Simulation summary

We ran MACE-MPA-0 (machine-learned potential) on barium aluminum tantalate (space group P4/mmm) and found that its volume is 13.4 Å³ per atom.
When InSb (space group F-43m) (on the lattice of GaSb) is calculated with PBE0, the calculated smallest direct gap is 2.198 eV. Experimentally, unstrained InSb (zincblende, F-43m) has a band gap of 0.18 eV (298 K).
We ran Stillinger-Weber (force field) on Cd4HgS5 (space group Imm2) (+3% biaxial strain in the (001) plane, other dimensions held) and found that its energy relative to the unstrained cell is 19.39 meV/atom and its mean in-plane stress, positive in tension is 3.940 GPa.
We ran PBEsol on Y₂Se₂Te (space group I4̄m2) (pressurized to 6 GPa) and found that its calculated smallest direct gap is 0.262 eV.
When LiCdN (space group P2₁/c) is calculated with PBEsol, the density is 5.529 g/cm³, the mean distance to the nearest neighbour is 2.078 Å, the lattice constant a is 5.087 Å, the lattice constant b is 5.438 Å, the lattice constant c is 7.401 Å and the β of the conventional cell is 128.5 °.
We ran PBE0@PBE on GaAlO₃ (space group R3c) (biaxially strained by +0.75% in the (101̄0) plane) and found that its calculated smallest direct gap is 6.374 eV. In experiments on GaAlO3 (alloy, R-3c), the band gap is 6.45 eV (film, XPS energy-loss onset).
When Y₂InGaO₆ (space group P6̄m2) (-1% [112̄0] uniaxial strain) is calculated with r2SCAN, the volume is 13.2 Å³ per atom.
We ran PBE on LiZnP (space group F-43m) (+0.75% uniaxial strain along [110]) and found that its hole mass (harmonic mean over directions) is 0.219 m_e, its energy relative to the unstrained cell is 0.293 meV/atom and its uniaxial stress, positive in tension is 0.915 GPa.
We ran PBEsol on TiNb4Ru5 (space group P4/mmm) (+1.8% shear strain between [001] and [100]) and found that its density of states within about 0.2 eV of the Fermi level is 1.005 states/eV per atom, its energy relative to the unstrained cell is 0.967 meV/atom and its shear stress is 1.139 GPa.
When MoCrB8 (space group C2/m) (at 3 GPa) is calculated with PBE, the volume is 7.9 Å³ per atom.
When Al4ZrC4 (space group P-3m1) (-1% uniaxial strain along [1-100]) is calculated with PBE, the mean transverse strain is 0.231 %.
When Sr₂ZrPbO₆ (space group P4mm) is calculated with PBE, the volume is 15.6 Å³ per atom.
We ran PBEsol on K₅Cl₄I (space group R3̄m) (remark: without LO-TO splitting) and found that its top optical phonon is 189 cm⁻¹.
We ran PBE on 2H-silver indium oxide (space group P6₃/mmc) (biaxially strained by -1% in the (0001) plane) (remark: doubtful: the gap is so narrow that the bands may be inverted) and found that its hole mass (harmonic mean over directions) is 1.748 m_e.
When silicon(IV) oxide (space group P6₂22) (+3% equibiaxial strain in (112̄0), other strain components zero) is calculated with HSE06, the calculated smallest direct gap is 7.424 eV. Experiment gives unstrained SiO2 (P42/mnm) an optical gap of 8.75 eV (single crystal, 290 K, optical absorption threshold).
We ran r2SCAN on PdAu (space group R3̄m) (biaxially strained by +2.25% in the (101̄0) plane) and found that its calculated band gap is 0.00 eV.